Calculated properties

* MgO2 (Pa-3), Se substituting for O, 1 in 32: PBEsol calculated widest gap near the Fermi level 2.995 eV, calculated gap between filled and empty levels 2.995 eV; vs experimental value: MgO2 (Pa-3): optical gap 4.41 eV (nanostructure, UV-Vis absorption)